Q: What does r2SCAN meta-GGA give for CrCm2O6 in C2/c?
A: The largest spin moment within a sphere is 6.35 μB and the best other order less best altermagnet is -8.4 meV per magnetic atom.

Task: estimate the r2SCAN+U result for Ba3SrCo4O12 in Pmm2.
Answer: largest spin moment within a sphere 0.97 μB and best other order less best altermagnet -36 meV per magnetic atom

Task: estimate the r2SCAN meta-GGA result for Al$_{4}$Fe$_{5}$W in #123.
Answer: largest spin moment within a sphere 2.23 μB

Q: What does r2SCAN meta-GGA give for Cr2Pd8As in Immm?
A: The largest spin moment within a sphere is 3.43 μB.

Task: estimate the r2SCAN meta-GGA result for Ga$_{2}$Fe$_{2}$YB in #123.
Answer: largest spin moment within a sphere 2.03 μB and best other order less best altermagnet -102 meV per magnetic atom

Q: What does r2SCAN meta-GGA give for Zn$_{6}$Rh$_{2}$Mn in #12?
A: The largest spin moment within a sphere is 3.88 μB.

Q: What does r2SCAN+U+rVV10 give for V$_{2}$TlCs$_{3}$Cl$_{9}$ in #12?
A: The largest spin moment within a sphere is 2.11 μB.

Task: estimate the r2SCAN meta-GGA result for Sn$_{6}$Fe$_{4}$Ca in #121.
Answer: largest spin moment within a sphere 2.49 μB and best other order less best altermagnet -143 meV per magnetic atom

Task: estimate the r2SCAN meta-GGA result for Mn$_{2}$RuC$_{6}$N$_{6}$ in #162.
Answer: largest spin moment within a sphere 4.23 μB

Task: estimate the r2SCAN meta-GGA result for CuNi$_{3}$ in #187.
Answer: largest spin moment within a sphere 0.81 μB

Q: What does r2SCAN+U give for RbFeAs2O7 in P-1?
A: The largest spin moment within a sphere is 4.06 μB.

Task: estimate the r2SCAN+U result for iron ludwigite (Fe$_{3}$O$_{5}$B) in #55.
Answer: largest spin moment within a sphere 3.97 μB and best other order less best altermagnet -12 meV per magnetic atom
In experiments on Fe3O5B (low-temperature charge-ordered ludwigite, doubled c, Pnma), the ordered moment is 4 μB (for Fe, 10 K, neutron powder diffraction).

Q: What does r2SCAN+rVV10 give for USc$_{2}$Ag$_{2}$Se$_{6}$ in #12?
A: The largest spin moment within a sphere is 2.00 μB.

Q: What does r2SCAN+U+rVV10 give for MnPbRbBr$_{5}$ in #15?
A: The largest spin moment within a sphere is 4.43 μB.

Q: What does r2SCAN meta-GGA give for Mn$_{5}$Si in #123?
A: The largest spin moment within a sphere is 3.71 μB.

Task: estimate the r2SCAN meta-GGA result for MoNb$_{2}$B$_{6}$ in #191.
Answer: largest spin moment within a sphere 0.34 μB

Task: estimate the r2SCAN meta-GGA result for Fe$_{2}$Zr$_{3}$Hf$_{2}$ in #12.
Answer: largest spin moment within a sphere 1.31 μB

Q: What does r2SCAN meta-GGA give for MnPd2Au6 in C2/m?
A: The largest spin moment within a sphere is 4.30 μB.

Task: estimate the r2SCAN+U result for CoAs$_{2}$Te$_{2}$O$_{10}$ in #2.
Answer: largest spin moment within a sphere 2.59 μB

Q: What does r2SCAN meta-GGA give for Nb$_{2}$Gd$_{4}$Na$_{2}$K$_{2}$O$_{13}$ in #15?
A: The largest spin moment within a sphere is 6.87 μB and the best other order less best altermagnet is -0.3 meV per magnetic atom.

Q: What does r2SCAN meta-GGA give for Sc$_{7}$BCl$_{12}$ in #146?
A: The largest spin moment within a sphere is 0.32 μB.

Q: What does r2SCAN+U give for SnFeLaCaO$_{6}$ in #7?
A: The largest spin moment within a sphere is 4.01 μB and the best other order less best altermagnet is -1.0 meV per magnetic atom.

Task: estimate the r2SCAN meta-GGA result for RhFeMg$_{4}$La$_{2}$ in #38.
Answer: largest spin moment within a sphere 2.75 μB

Task: estimate the r2SCAN meta-GGA result for SnCuF$_{6}$ in #2.
Answer: largest spin moment within a sphere 0.80 μB

Q: What does r2SCAN meta-GGA give for RuCoTiGe in #216?
A: The largest spin moment within a sphere is 1.33 μB.

Task: estimate the r2SCAN+U result for RhNiRb$_{2}$F$_{6}$ in #139.
Answer: largest spin moment within a sphere 1.71 μB

Task: estimate the r2SCAN+U+rVV10 result for NiMg$_{3}$Cl$_{8}$ in #166.
Answer: largest spin moment within a sphere 1.68 μB

Task: estimate the r2SCAN meta-GGA result for Pd$_{8}$V$_{2}$Hf in #12.
Answer: largest spin moment within a sphere 1.82 μB

Q: What does r2SCAN meta-GGA give for Sr3EuIrO6 in R-3c?
A: The largest spin moment within a sphere is 6.13 μB.

Q: What does r2SCAN+rVV10 give for Na3USe4 in Cmmm?
A: The largest spin moment within a sphere is 1.33 μB.

Task: estimate the r2SCAN meta-GGA result for Cr2CoRu in Immm.
Answer: largest spin moment within a sphere 2.58 μB

Task: estimate the r2SCAN+U result for double perovskite MoNiBa$_{2}$O$_{6}$ in #225.
Answer: largest spin moment within a sphere 1.72 μB
In the lab, it shows an ordered moment of 2.04 μB (for Ni, neutron powder diffraction).